DFT results

1. Mg3Bi2 in R-3c: r²SCAN+rVV10 compression modulus 36 GPa [observed: Mg3Bi2 (trigonal CaAl2Si2-type, P-3m1): bulk modulus = 37 GPa (300 K, equation of state fit to powder XRD)]
2. C10H10N6 in P-1: r²SCAN+rVV10 compression modulus 11 GPa